MVS gives Mo1 Ni7 (space group P$\bar{6}$m2, no. 187) (biaxially strained by +0.5% in the (0001) plane) a density of states within about 0.2 eV of the Fermi energy of 1.082 states/eV per atom. r²SCAN predicts that Cd4 S1 Sn1 Te4 (space group R$\bar{3}$m, no. 166) has a density of states within about 0.2 eV of the Fermi energy of 0.132 states/eV per atom. WC predicts that MnNi2Al5 (space group I4/mmm) has a density of states within about 0.2 eV of the Fermi energy of 0.334 states/eV per atom, a spin polarisation near the Fermi level of -5.75 % and a maximum site-projected spin moment of 2.397 Bohr magnetons. rev-vdW-DF2 predicts that TiOCl (titanium(III) oxide chloride) (space group Pmmn, no. 59) (-2.25% strain along the [010] axis, no transverse cell relaxation) (remark: doubtful: the average over energy may be far from the value at the Fermi level itself, and can even change the other way) has a density of states within about 0.2 eV of the Fermi energy of 0.502 states/eV per atom. LDA (VWN) predicts that Al1 Bi2 O6 Ru1 (space group R$\bar{3}$, no. 148) (biaxially strained by +1.5% in the (0001) plane) has a density of states within about 0.2 eV of the Fermi energy of 0.490 states/eV per atom, a spin polarisation near the Fermi level of -81.55 % and a maximum site-projected spin moment of 0.662 Bohr magnetons. GGA-PBEsol predicts that Au5 Cd1 (space group P$\bar{6}$2m, no. 189) (in the unit cell of Au$_5$Zn) has a density of states within about 0.2 eV of the Fermi energy of 0.273 states/eV per atom. r²SCAN gives Ba1 Fe1 La1 Mg2 (space group P4/mmm, no. 123) (biaxially strained by +2% in the (001) plane) a density of states within about 0.2 eV of the Fermi energy of 0.852 states/eV per atom, a strain energy of 4.080 meV/atom and a ⟨σ$_∥$⟩ (tension positive) of 1.186 GPa. GGA-PBEsol gives Ni7 Rh1 (space group Fm$\bar{3}$m, no. 225) (under biaxial strain of -2.4% in the (001) plane, other dimensions fixed) a density of states within about 0.2 eV of the Fermi energy of 1.671 states/eV per atom, a spin polarisation near the Fermi level of -55.38 %, a maximum site-projected spin moment of 0.749 Bohr magnetons, a MAE (positive for easy axis) of -0.010 meV/atom, a magnetocrystalline anisotropy energy density (positive for an easy axis) of -0.157 MJ/m³ and an orbital moment of the most magnetic element of 0.041 Bohr magnetons. DFT-LDA predicts that NaOsOBr4 (space group C2/m) (remark: doubtful: the average over energy may be far from the value at the Fermi level itself, and can even change the other way) has a density of states within about 0.2 eV of the Fermi energy of 0.856 states/eV per atom. vdW-DF3-opt2 gives In1 Mg1 Ni1 Pt1 (space group F$\bar{4}$3m, no. 216) (+2% strain along the [111] axis, no transverse cell relaxation) a density of states within about 0.2 eV of the Fermi energy of 0.517 states/eV per atom, a Fermi velocity averaged over the Fermi surface of 6.678 10⁵ m/s, a strain energy of 3.767 meV/atom and a σ (uniaxial, tension positive) of 4.004 GPa. GGA-PBEsol predicts that L12 Ni$_3$Fe (space group Pm$\bar{3}$m, no. 221) has a density of states within about 0.2 eV of the Fermi energy of 0.757 states/eV per atom, a spin polarisation near the Fermi level of -58.75 %, a Voigt–Reuss–Hill shear modulus of 107.2 GPa, an E$_{VRH}$ of 277.2 GPa, an elastic stiffness c11 of 313.9 GPa and an elastic stiffness c12 of 178.0 GPa. As measured, it has a C11 of 246 GPa (298 K) and a C12 of 148 GPa (298 K). optB88-vdW gives Rh1 V1 (space group P4/mmm, no. 123) (uniaxial strain ∥ [100]: +2%) a density of states within about 0.2 eV of the Fermi energy of 1.163 states/eV per atom, a Fermi velocity averaged over the Fermi surface of 4.156 10⁵ m/s, a strain energy of 4.751 meV/atom and a σ (uniaxial, tension positive) of 5.554 GPa. SOGGA11 predicts that As4 Hf3 (space group C2/m, no. 12) has a density of states within about 0.2 eV of the Fermi energy of 0.183 states/eV per atom. rSCAN predicts that Co1 In2 Ni1 (space group P3m1, no. 156) (remark: doubtful: it relaxed to a cell whose proportions differ from the given one's by over 8%) has a density of states within about 0.2 eV of the Fermi energy of 0.490 states/eV per atom, a Fermi velocity averaged over the Fermi surface of 4.258 10⁵ m/s, a spin polarisation near the Fermi level of -38.82 % and a maximum site-projected spin moment of 1.969 Bohr magnetons. DFT-LDA predicts that Cd2 Co5 Fe1 (space group I4/mmm, no. 139) has a density of states within about 0.2 eV of the Fermi energy of 0.979 states/eV per atom, a spin polarisation near the Fermi level of -56.24 % and a maximum site-projected spin moment of 2.446 Bohr magnetons. TM predicts that C1 Ga1 Mn1 Ti1 (space group P$\bar{6}$m2, no. 187) has a density of states within about 0.2 eV of the Fermi energy of 0.574 states/eV per atom, a spin polarisation near the Fermi level of -21.27 % and a maximum site-projected spin moment of 1.525 Bohr magnetons. GGA-PBEsol predicts that BaCuSO (space group Pmmm) (-0.75% uniaxial strain along [001]) has a density of states within about 0.2 eV of the Fermi energy of 0.395 states/eV per atom and a Fermi velocity averaged over the Fermi surface of 4.477 10⁵ m/s. HSE gives Cd2 Hg3 S5 (space group R$\bar{3}$m, no. 166) (remark: doubtful) a density of states within about 0.2 eV of the Fermi energy of 0.224 states/eV per atom. BEEF-vdW gives Fe2Co2Ni5 (space group C2/m) a density of states within about 0.2 eV of the Fermi energy of 0.975 states/eV per atom, a spin polarisation near the Fermi level of -69.58 % and a maximum site-projected spin moment of 2.654 Bohr magnetons. r²SCAN gives Pt2HfGe2 (space group I4/mmm) a density of states within about 0.2 eV of the Fermi energy of 0.422 states/eV per atom. WC gives W (wolfram) (space group I4/mmm, no. 139) a density of states within about 0.2 eV of the Fermi energy of 0.736 states/eV per atom and a Fermi velocity averaged over the Fermi surface of 6.961 10⁵ m/s. HSE gives Cu3 Li1 (space group Pm$\bar{3}$m, no. 221) (in the unit cell of AuCu$_3$) a density of states within about 0.2 eV of the Fermi energy of 0.293 states/eV per atom. GGA-PBEsol predicts that Ag1 Cu1 Sn1 (space group R$\bar{3}$m, no. 166) has a density of states within about 0.2 eV of the Fermi energy of 0.305 states/eV per atom. GGA-PBEsol gives Ca1 Mn2 P2 (space group I4/mmm, no. 139) (under biaxial strain of +1% in the (001) plane, other dimensions fixed) a density of states within about 0.2 eV of the Fermi energy of 0.745 states/eV per atom, a spin polarisation near the Fermi level of -40.06 %, a maximum site-projected spin moment of 0.999 Bohr magnetons, a MAE (positive for easy axis) of 0.041 meV/atom, a magnetocrystalline anisotropy energy density (positive for an easy axis) of 0.446 MJ/m³ and an orbital moment of the most magnetic element of 0.010 Bohr magnetons. Measurements on unstrained Ca1 Mn2 P2 (P-3m1) find an ordered moment of 4.2 μB (single crystal, for Mn, 6 K, single-crystal neutron diffraction). GGA-PBEsol predicts that Sn1 Zr2 (space group I4/mmm, no. 139) has a density of states within about 0.2 eV of the Fermi energy of 0.678 states/eV per atom and a structural energy difference relative to the I4/mcm form of -41.49 meV/atom. vdW-DF-cx predicts that Fe1 Ni1 (space group Pm$\bar{3}$m, no. 221) (in the unit cell of FePd) has a density of states within about 0.2 eV of the Fermi energy of 1.842 states/eV per atom, a Fermi velocity averaged over the Fermi surface of 2.404 10⁵ m/s, a spin polarisation near the Fermi level of -80.45 % and a maximum site-projected spin moment of 2.983 Bohr magnetons. In the lab, unstrained Fe0.5Ni0.5 (alloy, Fm-3m) shows an ordered moment of 2.6 μB (for Fe, neutron diffraction and magnetometry). GGA-PBEsol predicts that C1 Cr3 P1 (space group Cmcm, no. 63) has a density of states within about 0.2 eV of the Fermi energy of 1.016 states/eV per atom, a spin polarisation near the Fermi level of -6.23 % and a maximum site-projected spin moment of 0.322 Bohr magnetons. r²SCAN+SOC predicts that Al4TaC5 (space group I4/m) has a density of states within about 0.2 eV of the Fermi energy of 0.467 states/eV per atom. LAK predicts that Ag1 Ba1 Ga1 Mg1 (space group R3m, no. 160) has a density of states within about 0.2 eV of the Fermi energy of 0.591 states/eV per atom and a Fermi velocity averaged over the Fermi surface of 3.720 10⁵ m/s. GGA-PBEsol gives Se5 Sr1 Y4 (space group R$\bar{3}$m, no. 166) a density of states within about 0.2 eV of the Fermi energy of 0.387 states/eV per atom. GGA-PBEsol gives Ag4 Mg5 Tl1 (space group P4/mmm, no. 123) (biaxially strained by +4.5% in the (001) plane) a density of states within about 0.2 eV of the Fermi energy of 0.319 states/eV per atom and a ⟨σ$_∥$⟩ (tension positive) of 2.323 GPa. optB88-vdW predicts that Ba3 C1 (space group Cmme, no. 67) has a density of states within about 0.2 eV of the Fermi energy of 1.352 states/eV per atom.